Crystal & Space group & Case & experiment & Functional & Magnetic moment [μB/atom] \\
\hline
L12 PdNi3 & Pm-3m & - & Ni0.75Pd0.25 (alloy, Fm-3m): saturation moment per atom 0.59 μB & DFT-PBEsol & 0.6 \\
Fe$_2$SeTe & P$\bar{6}$m2 & +3% [1$\bar{1}$00] uniaxial strain & - & DFT-PBE & 0.9 \\
cubic double perovskite OsCaBa$_2$O$_6$ & - & under an applied pressure of 3 GPa & - & TPSS & 0.2 \\
LaGdO2S & P3m1 & - & - & DFT-PBE & 1.4 \\
Be3CuO4 & Amm2 & - & - & DFT-r2SCAN & 0.1 \\
CoPtCu & P3m1 & -0.8% biaxial strain in the (0001) plane & - & DFT-PBEsol & 0.6 \\
HfFe$_2$BaO$_6$ & R32 & - & - & RPBE & 0.6 \\
SnInAu$_3$Co$_3$ & Pmm2 & - & - & SCAN & 0.7 \\
MnC2N2S2 & - & sheet, on the lattice of CoC2N2S2 & - & DFT (LDA) & 0.1 \\
CuNiF4 & Cmmm & -3% uniaxial strain along [100] & - & WC & 0.3 \\
ReMo$_3$S$_8$ & P$\bar{6}$m2 & biaxially strained by +3% in the (0001) plane & - & DFT-PBE & 0.0 \\
VTiP$_2$ & Imm2 & - & - & DFT-r2SCAN & 0.2 \\
Cr$_2$LaSr$_3$O$_8$ & Amm2 & - & - & DFT-r2SCAN & 0.1 \\
PbMnI4 & R-3m & +1% biaxial strain in the (0001) plane, other dimensions held & - & LDA+U & 0.8 \\
WCrO$_5$ & P4/n & - & - & DFT-r2SCAN & 0.3 \\
CeB$_6$ & Pm$\bar{3}$m & +0.5% [111] uniaxial strain & - & DFT (LDA) & 0.1 \\
CrVCl$_6$ & - & sheet, uniaxial strain of +1% in the sheet plane, transverse to the shortest primitive vector, no Poisson relaxation & - & DFT-HSE06 & 0.6 \\
CrCoGe$_2$ & P2$_1$ & -3% [001] uniaxial strain & - & PW91 & 0.2 \\
WMnPb$_2$O$_6$ & R$\bar{3}$m & - & - & PBE+U & 0.0 \\
RuPbO$_3$ & Pm$\bar{3}$m & under an applied pressure of 2.5 GPa & - & DFT-PBE & 0.3 \\
Ni$_3$Pd$_2$Fe$_4$Mn & P4mm & +2.25% [100] uniaxial strain, lateral dimensions fixed & - & DFT-PBE & 1.8 \\
Mn$_2$Ni$_2$O$_7$ & Fd$\bar{3}$m & - & - & DFT-r2SCAN & 0.7 \\
NbEu$_2$Li$_3$C$_4$ & C2/c & - & - & PBE+U & 0.0 \\
FeCuMg$_{14}$O$_{16}$ & P4/mmm & - & - & DFT-r2SCAN & 0.2 \\